compound; symmetry; case; functional; remark; result; measured
lithium tantalum niobium oxide Li2TaNbO6; P4/mmm; -; PBE; doubtful: it includes the strain energy of another functional's geometry; enthalpy of formation -2.5 eV atom⁻¹; -
titanium tantalum carbide TiTaC2; R3m; -; SevenNet-0 (machine-learned potential); -; enthalpy of formation -0.2 eV atom⁻¹; -
GeTiO4; P312; -0.5% biaxial strain in the (0001) plane; r2SCAN; -; "strain energy per atom 0.210 meV/atom; mean in-plane stress (negative in compression) -0.082 GPa"; -
CoAl; Pm-3m; on the lattice of RuAl; MACE-MPA-0 (machine-learned potential); -; "polycrystalline longitudinal elastic wave velocity vl 5.477 km s⁻¹; polycrystalline shear wave velocity 3.507 km s⁻¹; Debye temperature from elastic wave velocities 480.2 K"; unstrained CoAl (Pm-3m): Debye temperature = 630 K (calorimetric, adiabatic low-temperature calorimetry)
InGaPSb; Pmm2; -; PBE; -; "density 4.980 g/cc; nearest-neighbor distance averaged over all atoms 2.559 Å; a-axis lattice constant 4.253 Å; unit-cell parameter b 4.314 Å; length of lattice vector c 6.129 Å; average distance from the P site to its 4 nearest neighbors 2.546 Å"; -
indium aluminum nitride In5AlN6; Cm; -; PBE0@PBE; doubtful: the smearing may have much effect on the result; calculated energy gap 1.7 eV; -
Sc3YIn2Ga3N9; P31m; -3% uniaxial strain along [1-100]; PET-MAD-S 1.6 (machine-learned potential); -; "strain energy per atom 7.490 meV/atom; stress along the uniaxial loading direction (positive for tension) -7.516 GPa"; -
ordered Sn0.5Si0.5O2; Imm2; at 7.5 GPa; LDA; -; electron effective mass m* 0.73 m_0; -
hexagonal LiI; -; -; PBEsol; -; "a-axis lattice constant 4.496 Å; length of lattice vector c 7.266 Å; density 3.495 g/cc; nearest-neighbor distance averaged over all atoms 2.743 Å"; "LiI (Fm-3m): density = 4.061 g/cm³ (single crystal, 298 K); LiI (P63mc): a = 4.514, c = 7.311 Å (film, X-ray diffraction)"
Zn2GeSe3; P3m1; -; rev-vdW-DF2; -; V/N 26 Å3/atom; -
MnP-type NiSi; -; -1% biaxial strain in the (001) plane; PBE; -; "a-axis lattice constant 5.145 Å; unit-cell parameter b 3.305 Å; length of lattice vector c 5.688 Å; density 5.960 g/cc; nearest-neighbor distance averaged over all atoms 2.280 Å; d_min(Ni–first shell) 2.280 Å"; "NiSi (Pnma): a = 5.175, b = 3.332, c = 5.609 Å (diffraction, on the paper's own axes); unstrained NiSi (orthorhombic, Pnma): density = 5.92 g/cm³ (theoretical density)"
PbCaHf2O6; P4/mmm; -; PBE; -; "density 8.274 g/cc; nearest-neighbor distance averaged over all atoms 2.231 Å; a-axis lattice constant 5.836 Å; length of lattice vector c 4.126 Å; average distance from the Pb site to its 12 nearest neighbors 2.939 Å"; -